As measured, LaKTe2 (R-3m) has a volume of 38.36 Å³/atom (diffraction). With r2SCAN, we obtain for LaKTe<sub>2</sub> (R-3m, rhombohedral) a V/N of 39.3 Å³/atom.
Calculations on SnHgAg<sub>2</sub>Te<sub>4</sub> (I-4, tetragonal) with r2SCAN yield a V/N of 34.0 Å³/atom.
With r2SCAN, we obtain for Mg<sub>12</sub>La (I4/mmm, tetragonal) a V/N of 24.2 Å³/atom.
In experiments on ZrCl2 (R3m), the volume is 21.33 Å³/atom (diffraction). With HSE06+D3, we obtain for 3R-ZrCl2 (R3m) a V/N of 20.3 Å³/atom.